Calculated properties

Formula  Symmetry  lab value  Method  Result
baddeleyite-type titanium dioxide  -  bulk modulus = 290 GPa (powder, high-pressure X-ray diffraction)  r²SCAN  bulk modulus 186 GPa
BaScSe2F  No. 123  -  r2SCAN shifted to the HSE06 gap  calculated onset above band gap 0.42 eV; onset of direct absorption at 10 per μm 2.82 eV; direct absorption at 589 nm 0.00 per μm; efficiency of an ideal solar cell 0.5 μm thick by direct absorption 13.8 %
KNaUBr6  No. 163  -  HSE  sizes of the largest moments within atomic spheres (U) 1.94 μB
RbAcMo2O7  No. 123  -  r2SCAN+U shifted to the HSE06 gap  refractive index at long wavelengths 2.19; electronic permittivity 4.79; refractive index at 589 nm 2.33; birefringence at long wavelengths 0.028; birefringence at 589 nm 0.045; onset of direct absorption at 1 per μm 2.30 eV